trigonal LuCuS$_{2}$ (P3m1)
functional: hybrid DFT (HSE06)
cell volume per atom: 20 Å^3/atom
measured: LuCuS2 (Pnma): volume = 20.06 Å³/atom (diffraction)

orthorhombic VTaP$_{2}$ (Pmc2$_{1}$)
functional: N12
cell volume per atom: 14 Å^3/atom

zinc-blende gallium(III) antimonide (F$\bar{4}$3m), at a pressure of 4.5 GPa
functional: vdW-DF3-opt2
cell volume per atom: 27 Å^3/atom

monoclinic CuNiGe$_{3}$O$_{8}$ (Cm)
functional: hybrid DFT (HSE06)
cell volume per atom: 10 Å^3/atom

orthorhombic La$_{2}$PtAuZn$_{4}$ (Amm2)
functional: BLYP
cell volume per atom: 22 Å^3/atom

NaRuF6 (R-3), -1% biaxial strain in the (0001) plane
functional: PET-OMat-S (machine-learned potential)
remark: doubtful: it relaxed to a cell whose proportions differ from the given one's by over 8%
cell volume per atom: 17 Å^3/atom

Ag2HgSiSTe3 (Cm)
functional: TM
cell volume per atom: 28 Å^3/atom

hexagonal Ti$_{2}$PtPdGa$_{2}$ (P$\bar{6}$m2)
functional: DFT (r2SCAN)
cell volume per atom: 15 Å^3/atom

orthorhombic CuAl$_{7}$ (Cmmm)
functional: SG4
cell volume per atom: 15 Å^3/atom

La6Tl3In (Pmm2)
functional: DFT (r2SCAN)
cell volume per atom: 33 Å^3/atom

trigonal RbNaZn$_{2}$Sb$_{2}$ (P$\bar{3}$m1)
functional: DFT (r2SCAN)
cell volume per atom: 29 Å^3/atom

hexagonal CSi$_{3}$ (P$\bar{6}$m2), +2.25% (0001) biaxial strain
functional: MEAM (force field)
cell volume per atom: 16 Å^3/atom